DFT results

Q: What does GGA-PBEsol give for MnSnNP [P3m1, trigonal] (-0.5% uniaxial strain along [1-100])?
A: The mean atomic volume is 16.0 Å^3/atom.

Task: estimate the GGA-PBE result for Lu2O3 [R-3c, rhombohedral].
Answer: mean atomic volume 14.0 Å^3/atom
Experiment gives Lu2O3 (I213) a volume of 13.94 Å³/atom (diffraction).

Q: What does PET-OMat-S (machine-learned potential) give for Ti3W2Al11 [P4mm, tetragonal] (-0.8% uniaxial strain along [110])?
A: The mean atomic volume is 15.5 Å^3/atom.

Q: What does GGA-PBE give for SnSiO4 [I-4, tetragonal]?
A: The mean atomic volume is 18.5 Å^3/atom.

Task: estimate the PBE+D3(BJ) result for Bi2Sb2Se3Te3 [R3m, rhombohedral] (-1% biaxial strain in the (0001) plane).
Answer: mean atomic volume 29.5 Å^3/atom

Task: estimate the GFN1-xTB (tight binding) result for altaite (PbTe) (+1.2% uniaxial strain along [001]).
Answer: mean atomic volume 30.6 Å^3/atom
Experimentally, unstrained PbTe (Fm-3m) has a volume of 33.36 Å³/atom (120 K, diffraction).

Task: estimate the GGA-PBE result for lonsdaleite Ge.
Answer: mean atomic volume 23.8 Å^3/atom
In experiments on Ge (Fd-3m), the volume is 22.64 Å³/atom (298 K, diffraction).

Q: What does MACE-MPA-0 (machine-learned potential) give for Li2TaNbS6 [R3]?
A: The mean atomic volume is 19.6 Å^3/atom.

Task: estimate the PET-OMAD-S (machine-learned potential) result for TaTi2PdSi4 [Pmmm] (at 5 GPa).
Answer: mean atomic volume 14.0 Å^3/atom

Q: What does vdW-DF-cx give for NiAg2Cu4 [I4mm, tetragonal]?
A: The mean atomic volume is 12.9 Å^3/atom.

Q: What does GGA-PBEsol give for ScBi2AlO6 [R3, rhombohedral]?
A: The mean atomic volume is 13.0 Å^3/atom.

Task: estimate the GGA-PBE result for NaLiNb2O6 [R3, rhombohedral].
Answer: mean atomic volume 11.8 Å^3/atom

Q: What does GGA-PBE give for corundum-type Ti2O3 (+0.5% uniaxial strain along [0001])?
A: The mean atomic volume is 10.6 Å^3/atom.
In the lab, unstrained Ti2O3 (R-3c) shows a volume of 10.53 Å³/atom (diffraction).

Task: estimate the GGA-PBE result for PrHfCo5 [P63/mmc, hexagonal].
Answer: mean atomic volume 14.8 Å^3/atom

Q: What does GGA-PBE give for TaNb2VO10 [Pm, monoclinic]?
A: The mean atomic volume is 13.6 Å^3/atom.

Task: estimate the r²SCAN result for HfZrO4 [P-4m2].
Answer: mean atomic volume 11.1 Å^3/atom

Q: What does optB88-vdW give for TaMoN2 [Imm2, orthorhombic]?
A: The mean atomic volume is 10.6 Å^3/atom.

Q: What does SevenNet-0 (machine-learned potential) give for delafossite CuRhO2 [R-3m]?
A: The mean atomic volume is 12.2 Å^3/atom.
When it is measured, the volume is 11.71 Å³/atom (diffraction).

Task: estimate the GGA-PBE result for CeAgCuGe2 [I-4m2, tetragonal] (-0.5% biaxial strain in the (001) plane).
Answer: mean atomic volume 19.2 Å^3/atom

Task: estimate the PW91 result for Ba2SrTi3O9 [P4mm].
Answer: mean atomic volume 13.0 Å^3/atom

Task: estimate the DFT-LDA result for Cd2Sn2SSe3 [R3m, rhombohedral].
Answer: mean atomic volume 23.1 Å^3/atom

Task: estimate the GGA-PBEsol result for InGa2P3 [I-4m2, tetragonal] (-3.6% uniaxial strain along [100]).
Answer: mean atomic volume 21.4 Å^3/atom

Q: What does PBE+U give for Pb2CoV2O8 [P21/m, monoclinic]?
A: The mean atomic volume is 15.6 Å^3/atom.

Q: What does PBE+D3(BJ) give for Sn4S5Se3 [Pm, monoclinic] (Pm order with 33% unlike pairs)?
A: The mean atomic volume is 23.7 Å^3/atom.

Task: estimate the PET-MAD-S 1.6 (machine-learned potential) result for CaPbSn2O6 [Pmm2] (at 2.5 GPa).
Answer: mean atomic volume 13.2 Å^3/atom

Q: What does EAM (force field) give for Co3Fe5 [Cmm2, orthorhombic] (at 12 GPa)?
A: The mean atomic volume is 10.8 Å^3/atom.

Q: What does r²SCAN give for Ga2AlAs3 [I-4m2, tetragonal]?
A: The mean atomic volume is 22.9 Å^3/atom.

Q: What does vdW-DF-C09 give for InAs [P4/mmm, tetragonal]?
A: The mean atomic volume is 24.0 Å^3/atom.
Measurements on InAs (F-43m) find a volume of 27.79 Å³/atom (diffraction).

Task: estimate the r²SCAN result for Al2PAs [R3m, rhombohedral].
Answer: mean atomic volume 21.6 Å^3/atom

Q: What does GGA-PBEsol give for Ag2YTe2F [Cmmm, orthorhombic]?
A: The mean atomic volume is 25.1 Å^3/atom.

Task: estimate the PET-MAD-S 1.6 (machine-learned potential) result for Li2PdIn [F-43m].
Answer: mean atomic volume 16.0 Å^3/atom

Task: estimate the r²SCAN result for RuCo3NiSi10 [Cm, monoclinic] (at 12 GPa).
Answer: mean atomic volume 12.3 Å^3/atom